Calculated properties

- Sr2YAgSe4 (P2/m, no. 10): PBEsol electron band mass 0.41 mₑ
- MgCd2ZnTe4 (Cm): LDA electron band mass 0.10 mₑ
- La6GaFeO2 (Fm-3m, no. 225): SevenNet-l3i5 (machine-learned potential) (remark: not the ground state) Hill-averaged shear modulus GH 16.91 GPa, modulus of elasticity (Hill average) 46.20 GPa, highest Γ-point phonon frequency of the simulation cell 302.5 cm-1, νH 0.366, longitudinal wave speed cL in a polycrystal 3.545 km/s, polycrystalline transverse sound velocity 1.627 km/s
- AlB2-type MnB2 (P6/mmm), +3.38% shear strain between [0001] and [11-20]: HSE06 computed energy band gap 0.00 eV; vs experiment: unstrained MnB2 (P6/mmm): band gap = 0 eV (a metal, no gap)
- MgNb2Ni3 (P4/mmm, no. 123), +0.8% biaxial strain in the (001) plane: MGGAC density of states within about 0.2 eV of the Fermi energy 0.720 states/eV per atom
- Sr2Ca (R-3m): r2SCAN product of resistivity and electron mean free path in the ab plane 18.97 10⁻¹⁶ Ω m², out-of-plane (c-axis) ρλ product 16.46 10⁻¹⁶ Ω m²
- ScPt2In (Cmcm): r2SCAN room-temperature resistivity 20.8 μΩ-cm
- AgBiOSe (P4/nmm), -3% biaxial strain in the (110) plane: HSE06 computed direct gap Eg,dir 1.316 eV, total energy per atom referenced to zero strain 17.50 meV/atom, average in-plane normal stress (+ tensile, − compressive) -5.179 GPa
- ScAgGa (Cmcm, no. 63): optPBE-vdW V/N 18.9 Å³/atom
- HfGeSe (P4/nmm, no. 129): r2SCAN unit-cell parameter a 3.713 Å, c lattice constant 8.197 Å, ρ_calc 9.702 g/cm3, average distance from each atom to its closest neighbor 2.741 Å, mean Se–neighbor distance (5 nearest neighbors) 2.829 Å; vs experiment: a = 3.69, c = 8.2 Å, density = 9.8 g/cm³ (tetragonal, X-ray density from lattice parameters)
- Ca2Pd3Si (R-3m), +2% biaxial strain in the (11-20) plane: optB88-vdW density of states within about 0.2 eV of the Fermi energy 0.337 states/eV per atom, total energy per atom referenced to zero strain 8.290 meV/atom, average in-plane normal stress (+ tensile, − compressive) 3.419 GPa
- Ca2CuO2Br (R-3m, no. 166): LDA+U V/N 17.9 Å³/atom
- B19 WIr, -2.25% biaxial strain in the (010) plane: rVV10 (remark: without LO-TO splitting) top zone-centre optical mode 200 cm-1
- Ag2Cu3Al2 (C2/m, no. 12), -3% uniaxial strain along [001], other dimensions held: PBEsol density of states within about 0.2 eV of the Fermi energy 0.262 states/eV per atom, total energy per atom referenced to zero strain 7.152 meV/atom, uniaxial stress (tension positive) -5.791 GPa
- CaRu2O6 (P-31m, no. 162): r2SCAN enthalpy of formation -1.56 eV per atom
- Ta4As5P3 (P1, no. 1): MACE-MPA-0 (machine-learned potential) Hill-averaged shear modulus GH 80.50 GPa, modulus of elasticity (Hill average) 205.1 GPa, highest Γ-point phonon frequency of the simulation cell 328.2 cm-1, mixing energy relative to TaP2 and TaAs2 in the C2/m structure 9.417 meV/atom, νH 0.274, longitudinal wave speed cL in a polycrystal 5.208 km/s